DFT results

Measurements on Ti2AlC (211 MAX phase, P63/mmc) find a density of 4.1 g/cm³. Measurements on Ti2AlC (P63/mmc) find a shear modulus of 119 GPa (polycrystal, resonant ultrasound spectroscopy), a Young's modulus of 277.6 GPa (polycrystal, 298 K, resonant ultrasound spectroscopy), a Poisson's ratio of 0.19 and a bulk modulus of 139.6 GPa (polycrystal, 298 K, resonant ultrasound spectroscopy). With r2SCAN meta-GGA, we obtain for Ti2AlC (R3m) a G of 118 GPa, a Young's modulus (Y) of 279 GPa, a Poisson ratio of 0.18, a D_calc of 4.03 g cm⁻³, a bulk modulus of 145 GPa and a universal anisotropy index A^U of 0.02.
Calculations on ZrNbAlC (P-6m2) with r2SCAN meta-GGA yield a G of 106 GPa, a Young's modulus (Y) of 261 GPa, a Poisson ratio of 0.23, a D_calc of 5.86 g cm⁻³, a bulk modulus of 159 GPa and a universal anisotropy index A^U of 0.07.
Calculations on Ca2Ni3CuAs4 (P-4m2) with r2SCAN meta-GGA yield a G of 43.7 GPa, a Young's modulus (Y) of 115 GPa, a Poisson ratio of 0.32, a D_calc of 6.24 g cm⁻³, a bulk modulus of 104 GPa and a universal anisotropy index A^U of 0.15.
Calculations on LaSc4Pd5 (P4/mmm) with r2SCAN meta-GGA yield a G of 36.7 GPa, a Young's modulus (Y) of 99.0 GPa, a Poisson ratio of 0.35, a D_calc of 7.43 g cm⁻³, a bulk modulus of 109 GPa and a universal anisotropy index A^U of 0.22.